In the lab, NaPt2 (Fd-3m) shows a = 7.482 Å (diffraction).
Task: estimate the DFT-PBEsol result for C15 NaPt₂ in Fd3̄m, cubic.
Answer: cell length a 7.478 Å, D_calc 13.12 g/cc and average nearest-neighbor distance 2.796 Å